- In2Al3PAs4 (R3m), neutral As vacancy (next to 4 In), 40-atom cell: DFT (r2SCAN) maximum atom-resolved spin moment 0.096 μB
- MnCr2SnO6 (R3): DFT-PBEsol maximum atom-resolved spin moment 4.066 μB
- melilite-type Ba2CuGe2O7: optB86b-vdW maximum atom-resolved spin moment 0.605 μB
- NiO2, F substituting for O in a sheet, 1 in 24: r²SCAN+rVV10 (remark: doubtful: differences from other cells or methods may come from unequal k-meshes, smearings or other settings) maximum atom-resolved spin moment 0.342 μB
- KGdS2(11-20) (R-3m), 4.0 Å film: hybrid DFT (HSE06) maximum atom-resolved spin moment 6.881 μB
- wolframite-type nickel molybdate: LDA+U maximum atom-resolved spin moment 1.657 μB [observed: NiMoO4 (C2/m): ordered moment 1.62 μB (for Ni, 1.5 K, neutron powder diffraction)]
- PuO (R-3m): hybrid DFT (HSE06) maximum atom-resolved spin moment 4.410 μB
- InSnCrF6 (P3), isolated sheet, 1 layer: LDA+U maximum atom-resolved spin moment 2.823 μB
- orthorhombic perovskite NaCoF3(100), 8.4 Å film: r²SCAN+rVV10 (remark: not the ground state) maximum atom-resolved spin moment 2.704 μB
- Cs2MnBr6 (Fm-3m): EV93 maximum atom-resolved spin moment 3.133 μB
- WV3SeTe7 (Cm): HSEsol maximum atom-resolved spin moment 1.438 μB
- Sr2CuSi2O7 (P-421m): Hartree-Fock maximum atom-resolved spin moment 0.941 μB
- FeSO4 (Pmn21), (100) surface, 8.9 Å film: hybrid DFT (HSE06) (remark: not the ground state; doubtful: the result may have an error that comes from the set-up or the analysis) maximum atom-resolved spin moment 3.586 μB
- VMoF6 (P4/mmm): DFT (r2SCAN) maximum atom-resolved spin moment 2.362 μB
- manganese gallate (MnGa2O4) (I-4): DFT (r2SCAN) maximum atom-resolved spin moment 4.244 μB [observed: MnGa2O4 (spinel, Fd-3m): ordered moment 3.6 μB (for Mn, Mn2+ on tetrahedral A sites, neutron diffraction)]
- RbNaMg2P2 (P4mm), neutral vacancy on the P sublattice (V_P) (site 1 of 2), 24-atom cell: r²SCAN+D3(BJ)-ATM maximum atom-resolved spin moment 0.038 μB
- Cs2IrCl4Br2(100) (I4/mmm), 3.7 Å film: DFT (r2SCAN) maximum atom-resolved spin moment 0.616 μB
- RbCoBiCl6(11-20) (P312), 13.4 Å film: HISS maximum atom-resolved spin moment 2.755 μB
- YUO4 (I41/amd): optPBE-vdW maximum atom-resolved spin moment 1.064 μB
- CsFeS2O8 (P-3): DFT (LDA) (remark: not the ground state) maximum atom-resolved spin moment 4.147 μB
- Ba2FeGe2O7 (P-421m): vdW-DF-cx maximum atom-resolved spin moment 3.576 μB
- copper niobate (CuNb2O6) (P-1), (100) face, 7.3 Å film: HLE16 (remark: not the ground state) maximum atom-resolved spin moment 0.485 μB
- CoC4N2H4Cl2, sheet: DFT-PBEsol maximum atom-resolved spin moment 0.861 μB
- Na2FeGeS4 (I-4): DFT-PBEsol maximum atom-resolved spin moment 3.049 μB